DFT results

tetragonal Sn<sub>4</sub>BiTe<sub>5</sub> [I4/m], I<sub>Te</sub> defect (next to 1 Bi and 5 Sn), 1 out of 15
functional: HSE12s
near-Fermi-level density of states (DOS, window half-width ≈ 0.4 eV): 0.398 states/eV per atom

orthorhombic La<sub>2</sub>In [Pnma], (001) surface plane, 14.6 Å slab
functional: HSE06
computed electronic band gap: 0.00 eV

K<sub>2</sub>PdS<sub>2</sub>, (100)-oriented film, ~9 Å thick
functional: HSE06
electron work function: 2.58 eV

monoclinic PtNiZn<sub>3</sub> [C2/c]
functional: WC
near-Fermi-level density of states (DOS, window half-width ≈ 0.2 eV): 0.299 states/eV per atom

Ta2Pd [Fmmm], (010) surface, 12.8 Å film
functional: optB88-vdW
remark: doubtful: it includes the strain energy of another functional's geometry
surface energy σ: 2.48 J/m²

trigonal HfPd<sub>3</sub>Ga<sub>2</sub> [P-3m1], Vac<sub>Ga</sub><sup>0</sup> defect (next to 3 Ga, 3 Hf and 8 Pd), supercell size: 36 atoms
functional: r2SCAN
near-Fermi-level density of states (DOS, window half-width ≈ 0.4 eV): 0.418 states/eV per atom

Nb4InB2P [P-6m2]
functional: PBEsol
frequency of the lowest Γ-point optical mode (negative values denote imaginary frequencies): 82.28 cm^-1

tetragonal RuZn<sub>4</sub> [I4/m]
functional: BEEF-vdW
near-Fermi-level density of states (DOS, window half-width ≈ 0.4 eV): 0.380 states/eV per atom

monoclinic La<sub>2</sub>TaNbO<sub>8</sub> [C2], Ta<sub>i</sub><sup>0</sup> defect, supercell size: 24 atoms
functional: r2SCAN
total spin moment per cell: 1 μ_B
largest local spin magnetic moment μ<sub>spin</sub>: 0.259 μ_B

Pd2Ni6N [Fm-3m], (111) surface, 12.7 Å film
functional: r²SCAN+rVV10
computed electronic band gap: 0.00 eV

ScIr6Si4 [P-6m2], neutral Ir vacancy (11-fold site), 33-atom cell, from the pure elements
functional: OFR2
remark: doubtful: it includes the strain energy of another functional's geometry
E<sub>form</sub>: 1.66 eV

P2S3 [Pmn21], sheet, 1 layer
functional: r²SCAN+D3(BJ)
valence band maximum below the vacuum level: 6.31 eV

triclinic Sn<sub>2</sub>Ge<sub>5</sub> [P-1], P<sub>Ge</sub> defect (site 2 of 5), 1 out of 20
functional: optB86b-vdW
near-Fermi-level density of states (DOS, window half-width ≈ 0.4 eV): 0.159 states/eV per atom

rhombohedral LaHCl<sub>2</sub> [R3m], Vac<sub>H</sub><sup>0</sup> defect, supercell size: 28 atoms
functional: rVV10
total spin moment per cell: 1 μ_B
largest local spin magnetic moment μ<sub>spin</sub>: 0.084 μ_B

orthorhombic Bi<sub>3</sub>TaO<sub>7</sub> [C222<sub>1</sub>], O<sub>i</sub><sup>0</sup> defect, 44-atom cell, chemical potentials of the pure elements
functional: HSE06
remark: doubtful: it includes the strain energy of another functional's geometry
E<sub>form</sub>: 0.51 eV

GdZnAsO [P4/nmm], neutral As-on-Gd antisite, 32-atom cell
functional: BEEF-vdW
total spin moment per cell: 49 μ_B
largest local spin magnetic moment μ<sub>spin</sub>: 6.733 μ_B

cubic MgRhSb [F-43m], In<sub>Mg</sub> defect, 1 out of 8
functional: HSE06
ΔE<sub>sub</sub>: 0.32 eV

orthorhombic VSe [Cmcm]
functional: LDA
largest local spin magnetic moment μ<sub>spin</sub>: 2.104 μ_B

Hg5S3Se2 [C2], (100) surface, 4.7 Å film
functional: r2SCAN
remark: doubtful: it includes the strain energy of another functional's geometry
surface energy σ: 0.26 J/m²

Hf5NbN6 [R32]
functional: PBEsol
incompressibility: 287 GPa

rhombohedral CdSnO<sub>3</sub> [R3c], Sn<sub>Cd</sub><sup>0</sup> defect, supercell size: 40 atoms
functional: LDA
remark: doubtful
computed largest eigenvalue gap in the neighborhood of the Fermi level: 0.462 eV
measured: undoped CdSnO3 (Pnma): optical gap = 3.0 eV (at an unstated temperature)

trigonal Nb<sub>2</sub>W<sub>3</sub>Mo<sub>4</sub> [P-3m1], (10-10) surface plane, 7.7 Å slab
functional: PBEsol
electron work function: 4.13 eV

tetragonal NpOSe [P4/nmm]
functional: r²SCAN+SOC
largest local spin magnetic moment μ<sub>spin</sub>: 3.017 μ_B
largest single-atom μ<sub>orb</sub> (magnitude): 2.445 μ_B

TiCuAl [P-6m2]
functional: HSEsol
computed electronic band gap: 0.00 eV

Zn4SSe3 [Cm], (010) surface, 7.9 Å film
functional: BEEF-vdW
remark: doubtful: it includes the strain energy of another functional's geometry
surface energy σ: 0.37 J/m²

monoclinic BaTiS<sub>4</sub> [C2/c], (001) surface plane, 5.6 Å slab
functional: HSE06
computed electronic band gap: 2.60 eV

tetragonal MgCdSi<sub>2</sub>P<sub>4</sub> [I-4], Hg<sub>Cd</sub> defect, 1 out of 4
functional: GW (G0W0@r²SCAN)
computed largest eigenvalue gap in the neighborhood of the Fermi level: 2.142 eV
computed energy gap between occupied and unoccupied states: 2.142 eV

tetragonal Cu<sub>7</sub>GaSi<sub>2</sub> [I4/mmm]
functional: r²SCAN+SOC
computed electronic band gap: 0.00 eV

monoclinic WGeAs [C2/m], N<sub>i</sub><sup>0</sup> defect, supercell size: 36 atoms
functional: r2SCAN
displacement d<sub>max</sub> of the most displaced host atom: 0.242 Å

orthorhombic Ta<sub>2</sub>Si [Pnma]
functional: OFR2
near-Fermi-level density of states (DOS, window half-width ≈ 0.4 eV): 0.354 states/eV per atom

monoclinic Co<sub>3</sub>RuAg<sub>6</sub>Cu<sub>6</sub> [Pm]
functional: r2SCAN
net magnetization: 0.42 μB per atom

cubic V<sub>6</sub>PtGa [Pm-3], Zn<sub>Ga</sub> defect, 1 out of 4
functional: HSE06
ΔE<sub>sub</sub>: 1.08 eV